According to r2SCAN, the Ba$_{3}$Ge$_{5}$ (1 0 0) surface [No. 63] has a work function Φ of 2.2 eV. According to LDA, Ti5VC6 [C2/m] has a volume per atom of 9 Å^3/atom. According to r2SCAN, a dilute Ta solute in Zr7In3N2 [Cmmm] has a solution energy of Ta of 0.03 eV, an enthalpy of solution of Ta at saturation of 0.03 eV and a Ta solute misfit volume ΔV of 1.0 Å3. At the r2SCAN level, Ti$_{3}$SiN [No. 63] shows a volumetric mass density of 4.74 g/cm^3, an energy relative to competing phases of -37 meV/atom, a cohesive energy of 5.98 eV atom⁻¹ and a density of states at the Fermi energy of 0.46 per eV per atom. As measured, ZrSiO4 (I41/amd) has a band gap of 6.5 eV (body-centred tetragonal, approximate experimental value). According to evGW0, zircon-type ZrSiO$_{4}$ has a calculated bandgap energy of 7.7 eV. At the r2SCAN+U level, GdBiV2O8 [I-4m2] (remark: the magnetic order is undecided) shows a largest site-resolved magnetic moment of 6.89 μB, a magnetic polarization J of 0.48 T and a lowest energy among non-FM spin configurations, referenced to FM of 0.0 meV per magnetic atom. As measured, Y3GaO6 (Cmc21) has a band gap of 5.49 eV (powder, UV-visible absorption). According to HSE06, Y3GaO6 [Cmc21] has a calculated bandgap energy of 5.5 eV. According to r2SCAN+U, Ni8InSn8O3(BO3)15 [R3] has a volumetric mass density of 5.29 g/cm^3 and an energy relative to competing phases of 38 meV/atom. According to r2SCAN, YOs2Si2 [I4/mmm] has a volumetric mass density of 10.46 g/cm^3, an energy relative to competing phases of -99 meV/atom, a cohesive energy of 6.72 eV atom⁻¹ and a density of states at the Fermi energy of 0.52 per eV per atom. According to r2SCAN+rVV10, the InSbSe (1 0 2) surface [No. 6] (remark: may be polar) has a γ$_{surf}$ of 0.3 J m-2. At the r2SCAN level, Ba$_{3}$RuO$_{7}$ [No. 127] shows a total magnetic moment per atom of 0.0 μ_B/atom. According to r2SCAN+rVV10, the Li$_{2}$Sn$_{2}$S$_{3}$ (1 1 0) surface [No. 12] has a γ$_{surf}$ of 0.3 J m-2. At the r2SCAN+rVV10, against HSE06's band edges level, a $\mathrm{H_{i}}$ center in Cd$_{3}$Se$_{2}$S [No. 9] shows a min(E$_{T}$ − E$_{V}$, E$_{C}$ − E$_{T}$) for the deepest defect level of 0.03 eV, a donor CTL below the CB minimum of 0.03 eV, an acceptor level position above E$_{v}$ of 1.66 eV and a formation energy of H_i⁺ at the VBM of 0.47 eV. According to RPBE, the InP$_{3}$ (0001) surface [No. 166] has a *CO adsorption energy ΔE from RPBE of -0.09 eV, a *COOH adsorption energy ΔE from RPBE of -0.15 eV and a RPBE adsorption energy difference (CO minus COOH) of 0.06 eV. According to HSE06, Sr$_{6}$CdZr(BO$_{3}$)$_{6}$ [No. 148] has a calculated bandgap energy of 5.9 eV. At the r2SCAN+U level, K$_{2}$Ti$_{8}$O$_{17}$ [No. 12] shows a shear elastic modulus of 49 GPa and a Young's modulus of 128 GPa.